YRu2Ge2 (I4/mmm): theory against experiment

### Lattice constant c
| source | value | notes |
|---|---|---|
| lab | 9.837 Å | diffraction |
| PBEsol | 9.794 Å | calculated |
| r2SCAN | 9.803 Å | calculated |

### Volume
| source | value | notes |
|---|---|---|
| lab | 17.56 Å³/atom | diffraction |
| WC | 17.58 Å³/atom | calculated |
| PET-OMAD-S (machine-learned potential) | 17.28 Å³/atom | calculated |
| LDA | 16.91 Å³/atom | calculated |
| PET-OMat-S (machine-learned potential) | 17.94 Å³/atom | calculated |
| HSE06 | 17.52 Å³/atom | calculated |
| PBE | 17.96 Å³/atom | calculated |
| r²SCAN+rVV10 | 17.48 Å³/atom | calculated |
| MACE-MPA-0 (machine-learned potential) | 18.19 Å³/atom | calculated |
| LAK | 18.3 Å³/atom | calculated |
| r2SCAN | 17.64 Å³/atom | calculated |
| PBEsol | 17.32 Å³/atom | calculated |
| HISS | 17.34 Å³/atom | calculated |

### Lattice constant a
| source | value | notes |
|---|---|---|
| lab | 4.225 Å | diffraction |
| r2SCAN | 4.242 Å | calculated |
| PBEsol | 4.205 Å | calculated |